formula & symmetry & system & method & remark & volume per atom [Å^3/atom] & lab value \\
\hline
AlAs$_{3}$Ga$_{2}$InSb & Amm2, no. 38 & under biaxial strain of +4.5% in the (001) plane & r2SCAN+SOC & - & 26.9 & - \\
TiTe$_{2}$ (titanium ditelluride) & Fd$\bar{3}$m, No. 227 & - & SCAN & - & 28.1 & TiTe2 (P-3m1): volume = 26.76 Å³/atom (diffraction) \\
BiGaO3 & Cm & at 9 GPa & DFT (LDA) & doubtful & 11.6 & - \\
Ta$_{4}$CN$_{3}$ & Pm, No. 6 & - & DFT-PBEsol & - & 11.7 & - \\
body-centered cubic barium & - & +3% biaxial strain parallel to (001) & DFT-PBEsol & - & 59.6 & unstrained Ba (Im-3m): volume = 63.44 Å³/atom (300 K, diffraction) \\
YIn2AlN4 & I-4 & - & DFT (LDA) & - & 14.1 & - \\
Sb$_{2}$SO$_{6}$ & C2/c, No. 15 & -1.5% biaxial strain parallel to (010) & PET-MAD-S 1.6 (machine-learned potential) & - & 14.0 & - \\
W$_{4}$Nb$_{3}$Mo & Cm, No. 8 & +1.5% biaxial strain parallel to (001) & N12 & - & 16.5 & - \\
TeBiBr & P3m1, No. 156 & - & r2SCAN+D3(BJ) & - & 35.2 & - \\
NiAs-type scandium monotelluride & - & - & DFT (LDA) & - & 24.0 & - \\
Pt$_{2}$AuCu$_{5}$ & I4/mmm, No. 139 & - & DFT-r2SCAN & - & 13.3 & - \\
GaAlNP & P3m1 & -0.75% uniaxial strain along [11-20] & SevenNet-l3i5 (machine-learned potential) & - & 15.4 & - \\
TaTi$_{2}$InB & P4/mmm, No. 123 & - & DFT-PBEsol & - & 16.0 & - \\
Hf$_{2}$Zr$_{2}$Co$_{4}$ZnCd & C2, No. 5 & - & PET-OMat-S (machine-learned potential) & - & 16.3 & - \\
CaVO$_{3}$ & Cmcm, No. 63 & - & DFT-HSE06 & - & 16.6 & - \\
La$_{2}$Ag$_{2}$Al & Immm, No. 71 & - & HISS & - & 26.0 & - \\
GaSH & P-6m2 & - & PET-OMAD-S (machine-learned potential) & - & 11.7 & - \\
Te (tellurium) & P3$_{1}$21, No. 152 & - & PET-OMAD-S (machine-learned potential) & - & 31.8 & volume = 33.94 Å³/atom (diffraction) \\
Heusler MnPd$_{2}$In & - & at p = 5 GPa & DFT-r2SCAN & - & 15.7 & - \\
Ta4Nb7Mo & I4/mmm & - & BEEF-vdW & - & 18.0 & - \\
MgAg$_{2}$SnTe$_{4}$ & I$\bar{4}$, No. 82 & under uniaxial strain of -1.2% in the [100] direction & MACE-MPA-0 (machine-learned potential) & - & 34.6 & - \\
Tl$_{3}$PS$_{3}$ & R3m, No. 160 & - & DFT (LDA) & - & 23.5 & - \\
Pt3Al & Pm-3m & -0.75% uniaxial strain along [111] & MEAM (force field) & - & 14.5 & - \\
Bi$_{4}$As$_{2}$Se$_{3}$S & Cm, No. 8 & - & PBEsol0 & - & 26.4 & - \\
tetragonal scheelite bismuth vanadate & - & - & DFT-r2SCAN & - & 12.7 & BiVO4 (Pbcn): volume = 13.51 Å³/atom (diffraction) \\
In$_{3}$AlP$_{3}$As & Amm2, No. 38 & - & DFT (LDA) & - & 24.4 & - \\
W$_{5}$Ru$_{3}$ & Cmmm, No. 65 & - & DFT-PBEsol & - & 14.9 & - \\
NbRh$_{2}$Hg & I4/mmm, No. 139 & +2% biaxial strain parallel to (001) & BEEF-vdW & - & 16.8 & - \\
TiVGe & Ima2, No. 46 & - & DFT-PBEsol & - & 14.7 & - \\
BC8 silicon & - & -1% biaxial strain parallel to (001) & SCC-DFTB (tight binding) & - & 18.2 & unstrained Si (Ia-3): volume = 18.26 Å³/atom (diffraction) \\
GaAlP2 & R3m & +0.75% biaxial strain in the (0001) plane & r2SCAN+D3(BJ) & - & 20.5 & - \\
GaSbTeO$_{6}$ & P312, No. 149 & - & MACE-MPA-0 (machine-learned potential) & - & 15.4 & - \\